How well do first-principles methods describe LaAuIn (P-62m)?

Volume
- calculated, PET-MAD-S 1.6 (machine-learned potential): 25.42 Å³/atom
- calculated, r2SCAN+SOC: 25.27 Å³/atom
- calculated, PBE: 25.88 Å³/atom
- calculated, r2SCAN+rVV10: 25 Å³/atom
- calculated, r2SCAN: 25.44 Å³/atom
- calculated, MACE-MPA-0 (machine-learned potential): 26.02 Å³/atom
- calculated, PET-OMat-S (machine-learned potential): 25.86 Å³/atom
- calculated, PBEsol: 24.51 Å³/atom
- experiment: 24.79 Å³/atom (diffraction)

Lattice constant a
- calculated, PBEsol: 7.716 Å
- calculated, PBE: 7.897 Å
- experiment: 7.727 Å (Fe2P type, X-ray powder diffraction)

Lattice constant c
- calculated, PBEsol: 4.273 Å
- calculated, PBE: 4.309 Å
- experiment: 4.315 Å (diffraction)